{"compound": "monoclinic ordered Sc₀.₇₅In₀.₂₅N", "space_group": "C2/m", "system": "+1% biaxial strain in the (001) plane", "method": "SCAN", "calculated band gap [eV]": 1.36}
{"compound": "orthorhombic PdTe₂", "space_group": "Pbca", "system": "at 1 GPa", "method": "HSEsol", "calculated band gap [eV]": 0.00, "expt.": "PdTe2 (C6, P-3m1) at ambient pressure: band gap = 0 eV (a metal, no gap)"}
{"compound": "monoclinic Bi₃SbSeTe₅", "space_group": "Cm", "method": "hybrid DFT (HSE06)", "calculated band gap [eV]": 0.41}
{"compound": "cubic Sr₂PbGeO₆", "space_group": "Fm3̄m", "system": "on the lattice of Sr2PbSnO6", "method": "DFT (PBEsol)", "calculated band gap [eV]": 0.00}
{"compound": "rhombohedral perovskite LaAlO₃", "system": "at 9 GPa", "method": "hybrid DFT (HSE06)", "calculated band gap [eV]": 5.38, "expt.": "LaAlO3 (R-3c) at ambient pressure: band gap = 5.6 eV (single crystal, optical measurement)"}
{"compound": "Al3PAsSb", "space_group": "P3m1", "system": "+2.25% shear strain between [0001] and [11-20]", "method": "GW (G₀W₀@PBE)", "calculated band gap [eV]": 1.00}
{"compound": "HfTaSi4", "space_group": "F222", "method": "PBE+SOC", "calculated band gap [eV]": 0.00}
{"compound": "trigonal GaB₂N₂As", "space_group": "P3m1", "system": "at 5 GPa", "method": "DFT-LDA", "calculated band gap [eV]": 0.00}
{"compound": "trigonal ordered InTe₀.₂₅Se₀.₂₅S₀.₅", "space_group": "P3m1", "method": "HSE03", "calculated band gap [eV]": 0.74}
{"compound": "orthorhombic Pb₂RuTaO₆", "space_group": "Pmm2", "method": "HSE03", "calculated band gap [eV]": 0.00}
{"compound": "cubic Sn₂ScTaO₆", "space_group": "Fm3̄m", "system": "at 5 GPa", "method": "hybrid DFT (HSE06)", "calculated band gap [eV]": 2.74}
{"compound": "monoclinic ordered W₀.₅Mo₀.₅O₂", "space_group": "Cm", "system": "at 4.5 GPa", "method": "DFT (r2SCAN)", "calculated band gap [eV]": 0.90}
{"compound": "tetragonal LiNbO₃", "space_group": "P4mm", "system": "+2.25% shear strain between [001] and [110]", "method": "HSE06@PBE", "calculated band gap [eV]": 3.83, "expt.": "unstrained LiNbO3 (R3c): band gap = 4.0 eV (approximate value)"}
{"compound": "SnGeC2", "space_group": "Cm", "method": "optB88-vdW", "calculated band gap [eV]": 1.88}
{"compound": "hexagonal NiCo₂SiGe", "space_group": "P6̄m2", "system": "+3% biaxial strain in the (0001) plane", "method": "DFT (PBE)", "calculated band gap [eV]": 0.00}
{"compound": "hexagonal ordered Sc₀.₅In₀.₅N", "space_group": "P6̄m2", "system": "+1.2% uniaxial strain along [0001]", "method": "r²SCANh", "calculated band gap [eV]": 1.35}
{"compound": "tetragonal ordered CsSn₀.₅Ge₀.₅Cl₃", "space_group": "P4/mmm", "method": "HSE06@PBE", "calculated band gap [eV]": 0.71}
{"compound": "Mg3Cd2O5", "space_group": "Immm", "system": "+3% biaxial strain in the (001) plane, other dimensions held", "method": "PBE0+D3(BJ)", "remark": "doubtful: the step to a band edge, which was taken from another method's bands, may not hold here", "calculated band gap [eV]": 3.38}
{"compound": "tetragonal In₃N₂Sb", "space_group": "I4̄m2", "method": "hybrid DFT (HSE06)", "calculated band gap [eV]": 0.00}
{"compound": "rock-salt SrTe", "space_group": "Fm3̄m", "system": "+2.4% uniaxial strain along [001], other dimensions held", "method": "hybrid DFT (HSE06)", "calculated band gap [eV]": 2.67, "expt.": "unstrained SrTe (Fm-3m): smallest direct gap = 3.6 eV (optical spectroscopy)"}
{"compound": "monoclinic SnSi₂O₆", "space_group": "C2", "system": "-2.4% biaxial strain in the (001) plane", "method": "GW (G₀W₀@PBE)", "calculated band gap [eV]": 5.93}
{"compound": "hexagonal BAs", "space_group": "P6₃mc", "system": "on the lattice of BP", "method": "PBE0@PBE", "calculated band gap [eV]": 1.78, "expt.": "unstrained BAs (cubic (zinc blende), F-43m): band gap = 1.82 eV (single crystal, 300 K, UV-visible absorption)"}
{"compound": "LaLiH2F2", "space_group": "R3m", "method": "GW (G₀W₀@PBE)", "calculated band gap [eV]": 4.53}
{"compound": "tetragonal MgNb₂O₆", "space_group": "P4₂/mnm", "method": "HSE06@PBE", "calculated band gap [eV]": 4.06, "expt.": "MgNb2O6 (Pbcn): optical gap = 4.2 eV (single crystal, 15 K, optical absorption edge)"}